DFT results

compound; space group; case; method; remark; result; measured
cubic As4 Au3 La3; I4̄3d; -; MACE-MPA-0 (machine-learned potential); without LO-TO splitting; highest-frequency Γ mode without LO–TO splitting 174 cm^-1; -
orthorhombic Al1 Cu2 In1 O4; Imm2; -0.5% equibiaxial strain in (100); SevenNet-0+D3(BJ) (machine-learned potential); -; "E_strained − E_unstrained 0.633 meV atom⁻¹; mean biaxial stress (tension positive) -1.704 GPa"; -
C; Fd-3m; +3% uniaxial strain along [001]; PBEsol0; -; calculated bandgap energy 5.96 eV; unstrained C (diamond II, Fd-3m): band gap 5.47 eV
rhombohedral C1 K4 Se1 Zn1; R3m; -; DFT-LDA; -; mean atomic volume 28.4 Å^3/atom; -
TiRuNiGa; P4mm; -; LAK; -; density of states within about 0.2 eV of the Fermi energy 0.337 states/eV per atom; -
trigonal Cr1 Hf1 N3 Zr1; P3m1; -; GGA-PBE; -; formation energy per atom -1.27 eV/atom; -
VBrCl; Cm; +1% uniaxial strain along [100], other dimensions held; PBE+D3(BJ); -; "⟨dNN⟩ 2.517 Å; shortest center-to-vertex distance in the Br coordination polyhedron 2.588 Å; maximum first-shell bond length around bromine 2.596 Å"; -
orthorhombic Al2 O5 Zr1; Cmcm; -; r²SCAN; -; mean atomic volume 11.1 Å^3/atom; -
3R-MoSe₂; R3m; -; DFT-LDA; without LO-TO splitting; highest-frequency Γ mode without LO–TO splitting 352 cm^-1; MoSe2 (bilayer, P63/mmc): highest zone-centre phonon 354 cm⁻¹ (few layers, 2 layers, 4 K, near-resonant Raman)
orthorhombic Ba2 O6 Ti1 Zr1; Amm2; -; SevenNet-l3i5+D3(BJ) (machine-learned potential); -; mean atomic volume 14.3 Å^3/atom; -
hexagonal N1 Zr1; P6₃/mmc; uniaxially strained by +1% along [0001], zero transverse strain; GGA-PBEsol; without LO-TO splitting; highest-frequency Γ mode without LO–TO splitting 446 cm^-1; -
HfZrTiN3; Imm2; +1.6% biaxial strain in the (001) plane, other dimensions held; GGA-PBE; -; "⟨dNN⟩ 2.234 Å; shortest center-to-vertex distance in the Ti coordination polyhedron 2.226 Å; maximum first-shell bond length around titanium 2.277 Å"; -
anatase-type ZrO₂; -; ε_[001] = +1%, uniaxial; PET-MAD-S 1.6 (machine-learned potential); -; mean atomic volume 14.4 Å^3/atom; unstrained ZrO2 (P21/c): volume 11.74 Å³/atom (diffraction)
Sn3GeO4; Cm; at 2 GPa; DFT-LDA; -; average electron effective mass 0.27 m_0; -
Li6Mn5O10; P1; -; PBE+U; -; largest atomic spin magnetic moment 4.580 μB; -
hafnon (HfSiO₄); -; -; PW91; -; mean atomic volume 11.0 Å^3/atom; volume 10.73 Å³/atom (diffraction)
S3 Sb2; -; ultrathin sheet, uniaxial strain of +2% in the sheet plane, transverse to the shortest primitive vector; GGA-PBEsol; -; "E_strained − E_unstrained 0.246 meV atom⁻¹; uniaxial stress (tension positive) 0.240 N/m"; -
cubic Ag1 Al5 S8; F4̄3m; -; AM05; -; mean atomic volume 18.6 Å^3/atom; -
Ga4TeSeS2; P3m1; -1.6% biaxial strain in the (0001) plane; r²SCAN+rVV10; -; calculated minimum direct band gap 0.745 eV; -
Mn3Fe3Sn2; P-6m2; -3% biaxial strain in the (0001) plane; GGA-PBE; -; "density of states within about 0.2 eV of the Fermi energy 0.918 states/eV per atom; degree of spin polarisation around EF 15.59 %; largest atomic spin magnetic moment 1.979 μB; E_strained − E_unstrained 22.92 meV atom⁻¹; mean biaxial stress (tension positive) -9.505 GPa"; -
rhombohedral Al1 O3 Sc1; R32; +2% equibiaxial strain in (0001); PBE0; -; calculated bandgap energy 6.59 eV; -
In2O3; Pbcn; -; HSE06@PBE; -; calculated bandgap energy 2.45 eV; In2O3 (Ia-3): band gap 2.8 eV (indirect)
orthorhombic C2 Hf2 N3 Ti3; Imm2; (001) in-plane biaxial strain of +2%, no out-of-plane cell relaxation; MACE-MPA-0 (machine-learned potential); -; "E_strained − E_unstrained 17.08 meV atom⁻¹; mean biaxial stress (tension positive) 12.13 GPa"; -
rhombohedral C5 Cr4 Ti1; R3̄m; -; MS2; -; net spin moment 0.69 Bohr magnetons per atom; -
monoclinic Al1 Ga3 In2 N6; Cm; +2.4% equibiaxial strain in (100); GGA-PBE; -; "harmonic average of the effective mass of holes over crystal directions 0.296 m_0; E_strained − E_unstrained 12.39 meV atom⁻¹; mean biaxial stress (tension positive) 6.305 GPa"; -
rhombohedral Al1 Ga1 In2 S6; R3; -; GGA-PBEsol; doubtful: it includes the strain energy of another functional's geometry; formation energy per atom -0.68 eV/atom; -
rhombohedral F1 H6 Na1 O6 Te1; R3; ε_[0001] = -1.6%, uniaxial; GGA-PBE; -; calculated bandgap energy 3.61 eV; -
MgLu₂S₄ thiospinel; -; relaxed from I41/amd; MACE-MPA-0+D3(BJ) (machine-learned potential); -; formation energy per atom -2.02 eV/atom; -
Al1 Cl1 O1; -; ultrathin sheet; GGA-PBEsol; -; "⟨dNN⟩ 2.012 Å; z_max − z_min of the atomic positions 5.002 Å; a-axis length 3.138 Å; b lattice parameter 3.637 Å; average of the 6 shortest interatomic distances from the Al site 2.050 Å"; -
V3Co4NiSi4; Pm; -; GGA-PBE; -; "density of states within about 0.4 eV of the Fermi energy 0.939 states/eV per atom; degree of spin polarisation around EF 4.92 %; largest atomic spin magnetic moment 0.762 μB"; -
rhombohedral Li2 Mg1 O6 Si2; R3̄; at a pressure of 3 GPa; GGA-PBE; -; mean atomic volume 9.9 Å^3/atom; -
monoclinic O2 Ti1; C2/c; -; GGA-PBE; -; mean atomic volume 16.8 Å^3/atom; O2 Ti1 (P42/mnm): volume 10.39 Å³/atom (diffraction)